Simulation summary

compound & symmetry & case & measured & method & remark & result \\
\hline
tetragonal Ga$_{2}$AgLiS$_{4}$ & I$\bar{4}$2m & biaxially strained by -1.2% in the (001) plane & - & DFT-r2SCAN & without LO-TO splitting & highest-frequency Γ mode without LO–TO splitting 396 cm-1 \\
tetragonal SnGaCuTe$_{4}$ & I$\bar{4}$ & - & - & DFT-r2SCAN & - & wavenumber of the lowest-lying optical phonon at the Brillouin zone centre (negative if imaginary) 54.73 cm-1 \\
Cs2KIrBr6 & Fm-3m & - & - & DFT-r2SCAN & - & direction-averaged hole mass m$_{h}$ (harmonic mean) 2.772 m₀ \\
tetragonal NbTiC & I4$_{1}$md & - & - & SevenNet-l3i5 (machine-learned potential) & - & wavenumber of the lowest-lying optical phonon at the Brillouin zone centre (negative if imaginary) 149.8 cm-1 \\
tetragonal Cs$_{2}$SCl$_{4}$Br$_{2}$ & I4/mmm & - & - & DFT-PBEsol & without LO-TO splitting & highest-frequency Γ mode without LO–TO splitting 334 cm-1 \\
tetragonal Bi$_{2}$TlIn & I$\bar{4}$2d & - & - & PET-MAD-S 1.6 (machine-learned potential) & - & V/N 40 Å³/atom \\
tetragonal Ru$_{5}$TaSi$_{4}$ & P4/mmm & biaxially strained by +1.5% in the (110) plane & - & WC & - & N(E) within ~0.2 eV of E$_{F}$ 0.400 states/eV per atom \\
monoclinic WTaGe$_{2}$Si$_{2}$ & C2/m & - & - & HISS & - & V/N 14 Å³/atom \\
rhombohedral Se & R$\bar{3}$ & under an applied pressure of 4 GPa & Se (trigonal, P3121) at ambient pressure: highest zone-centre phonon 237 cm⁻¹ (A1 mode, Raman scattering) & r²SCAN+D3(BJ) & without LO-TO splitting & highest-frequency Γ mode without LO–TO splitting 235 cm-1 \\
trigonal HfSiCSn & P3m1 & - & - & MACE-MPA-0 (machine-learned potential) & without LO-TO splitting & highest-frequency Γ mode without LO–TO splitting 714 cm-1 \\
tetragonal MoCs$_{2}$OF$_{5}$ & I4mm & biaxially strained by -3.6% in the (001) plane & - & DFT-HSE06 & - & wavenumber of the lowest-lying optical phonon at the Brillouin zone centre (negative if imaginary) 33.01 cm-1 \\
orthorhombic TiZrSi & Ima2 & - & - & PET-MAD-S 1.6 (machine-learned potential) & - & bulk elastic modulus 115 GPa \\
tetragonal Cu$_{2}$Ti$_{3}$ & I4/mmm & - & Cu0.4Ti0.6 (alloy, amorphous): Debye temperature 306 K (calorimetric, melt-spun ribbon, from low-temperature T^3 term, pulse calorimetry) & DFT-HSE06 & - & single-crystal elastic constant C33 147.7 GPa; single-crystal elastic constant C44 83.35 GPa; Poisson's ratio ν$_{H}$ in the Hill approximation 0.330; speed of sound (longitudinal, polycrystalline) 5.756 km s⁻¹; shear sound speed (polycrystalline) 2.902 km s⁻¹; Debye characteristic temperature from elastic data 393.8 K \\
trigonal HfZnN$_{2}$ & P3m1 & - & - & HISS & - & V/N 12 Å³/atom \\
rhombohedral Bi$_{2}$HfBa & R$\bar{3}$m & biaxially strained by -2% in the (0001) plane & - & DFT-r2SCAN & without LO-TO splitting & highest-frequency Γ mode without LO–TO splitting 130 cm-1 \\
delta-SnAu & - & +2.4% biaxial strain parallel to (0001), zero out-of-plane strain & - & r²SCAN+D3(BJ) & doubtful & E$_{strain}$ 15.86 meV/atom \\
ferroelectric orthorhombic ZrO$_{2}$ & - & +2.4% [001]/[010] shear strain & unstrained ZrO2 (monoclinic, P21/c): highest zone-centre phonon 753 cm⁻¹ (powder, Raman spectroscopy) & DFT-PBEsol & without LO-TO splitting & highest-frequency Γ mode without LO–TO splitting 712 cm-1 \\
tetragonal Al$_{3}$PSb$_{2}$ & I$\bar{4}$m2 & biaxially strained by +1% in the (110) plane & - & DFT-r2SCAN & - & out-of-plane strain normal to (110) -0.950 % \\
orthorhombic Cu$_{2}$SiS$_{3}$ & Cmc2$_{1}$ & under uniaxial strain of -1% in the [100] direction & - & SevenNet-l3i5 (machine-learned potential) & - & E$_{strain}$ 0.444 meV/atom; applied uniaxial stress (σ > 0 for tension) -0.798 GPa \\
trigonal MoW$_{3}$N$_{4}$ & P3m1 & - & - & PET-OMat-S (machine-learned potential) & - & heat of formation -0.2 eV atom⁻¹ \\
trigonal RhAgK$_{2}$H$_{6}$ & P$\bar{3}$m1 & - & - & DFT-PBEsol & - & single-crystal elastic constant C33 143.5 GPa; single-crystal elastic constant C44 3.28 GPa; Poisson's ratio ν$_{H}$ in the Hill approximation 0.286 \\
tetragonal SnTi$_{4}$GeAs$_{2}$Te$_{4}$ & I$\bar{4}$2m & - & - & rVV10 & - & N(E) within ~0.4 eV of E$_{F}$ 0.640 states/eV per atom \\
monoclinic CoPt$_{3}$Fe$_{2}$ & C2/m & - & - & DFT-r2SCAN & - & heat of formation -0.3 eV atom⁻¹ \\
tetragonal Ga$_{2}$SeI$_{4}$ & I4/mmm & - & - & DFT-PBEsol & - & electron effective mass 0.32 m₀ \\
orthorhombic ZnNiRuY$_{2}$ & Imm2 & biaxially strained by +2% in the (001) plane & - & PBEsol+DMFT & - & largest persistent d-electron local moment in the paramagnet 0.093 μB; maximum instantaneous local moment of a d shell 1.453 μB; m*/m$_{band}$ 1.140 \\
tetragonal MgB$_{2}$GeN$_{4}$ & I$\bar{4}$2m & under an applied pressure of 4 GPa & - & DFT-r2SCAN & - & wavenumber of the lowest-lying optical phonon at the Brillouin zone centre (negative if imaginary) 326.2 cm-1; mean clamped-ion dielectric constant 4.992; zero-frequency electronic refractive index (directional average) 2.234; double refraction (n$_{e}$ − n$_{o}$) 0.097 \\
Ca2CN2I2 & C2/m & - & - & vdW-DF-C09 & - & wavenumber of the lowest-lying optical phonon at the Brillouin zone centre (negative if imaginary) 54.32 cm-1 \\
trigonal Al$_{4}$SrBaO$_{8}$ & P$\bar{3}$1m & - & - & DFT-PBEsol & - & calculated lowest direct band-gap energy E$_{dir}$ 4.413 eV \\
hexagonal Ta$_{3}$CdB$_{8}$ & P6/mmm & - & - & SevenNet-0 (machine-learned potential) & - & V/N 9 Å³/atom \\
hexagonal InNi$_{6}$Sb & P$\bar{6}$m2 & - & - & DFT-PBEsol & without LO-TO splitting & highest-frequency Γ mode without LO–TO splitting 272 cm-1 \\
tetragonal Rh$_{4}$Mg$_{3}$CaN$_{4}$ & I$\bar{4}$2m & - & - & MS-B86bl & - & V/N 14 Å³/atom \\
rhombohedral SnPd$_{3}$Se$_{5}$ & R3 & - & - & DFT-PBEsol & - & heat of formation -0.3 eV atom⁻¹ \\